First-principles data

rutile molybdenum dioxide [P4_2/mnm, tetragonal] by DFT-PBE -> volume per atom 11.2 Å³/atom [measured: volume = 11.02 Å³/atom (diffraction)]
In2GaAl3N6 [Cm, monoclinic], +1.5% biaxial strain in the (001) plane by DFT-PBE -> volume per atom 12.7 Å³/atom
HgMg2SeTe2 [I-4m2, tetragonal] by PET-OMat-S (machine-learned potential) -> volume per atom 32.5 Å³/atom
Al3P2Sb [P3m1] by DFT-r2SCAN -> volume per atom 23.3 Å³/atom
VZn3 [Pm-3m, cubic], -1.5% biaxial strain in the (001) plane by SevenNet-0 (machine-learned potential) -> volume per atom 14.0 Å³/atom [measured: unstrained VZn3 (Pm-3m): volume = 14.24 Å³/atom (diffraction)]
BaSnN3 [Pm-3m, cubic], at 1.5 GPa by DFT (LDA) -> volume per atom 14.6 Å³/atom
scandium aluminate (ScAlO3) [R3m, rhombohedral] by rigid-ion Morse (force field) -> volume per atom 10.3 Å³/atom [measured: ScAlO3 (Pnma): volume = 9.30 Å³/atom (293 K, diffraction)]
W2MoReS8 [P-6m2, hexagonal] by rev-vdW-DF2 -> volume per atom 17.9 Å³/atom